DFT results

| Compound | Symmetry | Case | Theory | Remark | Result | measured |
|---|---|---|---|---|---|---|
| tungsten tin selenide (WSnSe4) | P3m1, No. 156 | - | r2SCAN+rVV10 | - | theoretical energy band gap 0.00 eV | - |
| BaAl4 intermetallic | I4/mmm, No. 139 | - | PBE | - | cell volume per atom 23.6 Å^3/atom | - |
| B4NSb3 | Pmm2, No. 25 | - | PBE | - | density 5.872 g/cm3; mean nearest-neighbor separation 1.934 Å; a-axis lattice constant 3.524 Å; lattice parameter b 7.048 Å; length of lattice vector c 4.810 Å; mean Sb-site bond distance (CN = 4) 2.278 Å | - |
| Mg6SnS4Te3 | Immm | +0.5% biaxial strain in the (001) plane | PET-OMAD-S+D3(BJ) (machine-learned potential) | - | elastic strain energy 0.369 meV atom⁻¹; mean in-plane stress σ∥ (positive = tensile) 0.598 GPa | - |
| CGeO4 | F-43m, No. 216 | - | PBE0 | - | theoretical energy band gap 5.73 eV | - |
| gold indium antimonide (AuIn2Sb2) | Aea2, No. 41 | - | MACE-MPA-0 (machine-learned potential) | - | K0 47 GPa | - |
| ZrLi | P4/nmm | - | PET-OMat-S (machine-learned potential) | - | cell volume per atom 21.7 Å^3/atom | - |
| ordered Sn0.5Si0.5O2 | I-4m2, No. 119 | - | r2SCAN | - | hole conductivity effective mass (directional harmonic mean) 2.748 m_0 | - |
| TaRhIrCo | Pmmm | - | PET-OMat-S (machine-learned potential) | - | Hill shear modulus 160.9 GPa; aggregate Young's modulus Y (VRH) 402.0 GPa; VRH Poisson's ratio 0.249; polycrystalline longitudinal elastic wave velocity vl 5.521 km s⁻¹; shear sound speed (polycrystalline) 3.190 km s⁻¹; Debye temperature from elastic constants 437.0 K | - |
| Cd4Hg2SSe5 | P3m1, No. 156 | +1.6% biaxial strain in the (11-20) plane | PET-OMAD-S (machine-learned potential) | - | elastic strain energy 3.062 meV atom⁻¹; mean in-plane stress σ∥ (positive = tensile) 1.126 GPa | - |
| Pd3Ru3GeSi2 | P-6 | - | PBEsol | - | cell volume per atom 14.0 Å^3/atom | - |
| Hf2ZrSSe5 | P3m1 | +1.5% biaxial strain in the (0001) plane | HSE06@PBE | - | theoretical energy band gap 1.19 eV | - |
| zirconium(IV) selenide (ZrSe2) | P-3m1, No. 164 | -1% uniaxial strain along [1-100] | GFN1-xTB (tight binding) | doubtful: it relaxed to a cell whose proportions differ from the given one's by over 8% | lowest ω_opt(Γ) (< 0 if imaginary) 127.6 cm⁻¹ | - |
| Pb2CoMgO4 | P4/mmm | - | PBEsol | - | density 8.188 g/cm3; mean nearest-neighbor separation 2.059 Å; a-axis lattice constant 3.882 Å; length of lattice vector c 7.558 Å; mean Mg-site bond distance (CN = 2) 1.869 Å | - |
| lead tantalum tin oxide (Pb2TaSnO6) | P4/mmm, No. 123 | - | LDA | - | density of states within about 0.2 eV of the Fermi energy 0.376 states/eV per atom | - |
| CdSnSb2 | R3m | -4.5% biaxial strain in the (0001) plane | revTPSS | - | density of states within about 0.2 eV of the Fermi energy 0.238 states/eV per atom; average Fermi velocity 5.690 10⁵ m/s | - |
| ordered Mg0.5Cd0.5Te | P4/mmm, No. 123 | -1% uniaxial strain along [001] | PET-OMAD-S (machine-learned potential) | without LO-TO splitting | top zone-centre optical mode 179 cm⁻¹ | - |
| Ti2Sn2S7Se | - | sheet, +3.2% uniaxial strain along a shortest lattice vector | MS2 | - | density of states within about 0.2 eV of the Fermi energy 0.132 states/eV per atom | - |
| yttrium scandium nitride (YSc2N3) | Immm, No. 71 | - | PBE | - | cell volume per atom 12.7 Å^3/atom | - |
| hafnium molybdenum titanium oxide (HfMoTi2O8) | Cmmm, No. 65 | - | BLYP | - | net spin moment 0.17 μB per atom | - |
| α-pentatantalum trisilicide | I4/mcm, No. 140 | -1% biaxial strain in the (001) plane | LDA | - | a-axis lattice constant 6.413 Å; length of lattice vector c 11.85 Å; density 13.48 g/cm3; mean nearest-neighbor separation 2.528 Å; shortest center-to-vertex distance in the Si coordination polyhedron 2.363 Å; maximum first-shell Si–neighbour separation r_max 2.963 Å | unstrained Ta5Si3 (β, Si3W5 type, I4/mcm): density 13.3 g/cm³; unstrained Ta5Si3 (β, W5Si3 type, I4/mcm): a = 9.88, c = 5.06 Å |
| Hf3N8Si3 | P-6, No. 174 | - | HSE06@PBE | - | theoretical energy band gap 3.56 eV | - |
| chromic fluoride (CrF3) | R-3c, No. 167 | - | PBE | - | cell volume per atom 11.6 Å^3/atom | - |
| GaSi | I-4m2, No. 119 | - | PBE | - | cell volume per atom 17.2 Å^3/atom | - |
| cesium silver bismuth fluoride (Cs2AgBiF6) | Fm-3m, No. 225 | - | AM05 | - | cell volume per atom 20.8 Å^3/atom | - |
| iridium platinum palladium silicide (Ir2PtPdSi4) | Pm, No. 6 | -2.4% biaxial strain in the (001) plane | PET-MAD-S 1.6 (machine-learned potential) | - | elastic strain energy 18.41 meV atom⁻¹; mean in-plane stress σ∥ (positive = tensile) -8.762 GPa | - |
| AgFSSr | P4/nmm, No. 129 | -1.2% uniaxial strain along [001] | PBEsol+D3(BJ) | - | elastic strain energy 0.455 meV atom⁻¹; uniaxial stress (+ tensile, − compressive) -0.710 GPa | - |
| MnAu intermetallic | Pm-3m, No. 221 | on the lattice of MnHg | PW91 | - | density of states within about 0.4 eV of the Fermi energy 0.563 states/eV per atom; largest local spin magnetic moment μ_spin 4.337 Bohr magnetons | unstrained MnAu (distorted CsCl type, P4/mmm): ordered moment 3.5 μB (for Mn) |
| InTe | - | sheet | PBEsol | - | mean nearest-neighbor separation 2.801 Å; thickness between the outermost atoms 5.556 Å; a-axis lattice constant 4.278 Å; mean Te-site bond distance (CN = 3) 2.837 Å | - |
| sodium indium sulfide (NaInS2) | R-3m, No. 166 | - | LDA | - | cell volume per atom 19.9 Å^3/atom | volume 20.76 Å³/atom (diffraction) |
| ordered Ba0.5Ca0.5Zr0.5Ti0.5O3 | F-43m, No. 216 | - | r2SCAN | doubtful: it includes the strain energy of another functional's geometry | formation energy per atom -3.47 eV atom⁻¹ | - |
| BaSeS | Cc | - | r2SCAN | - | K0 35 GPa | - |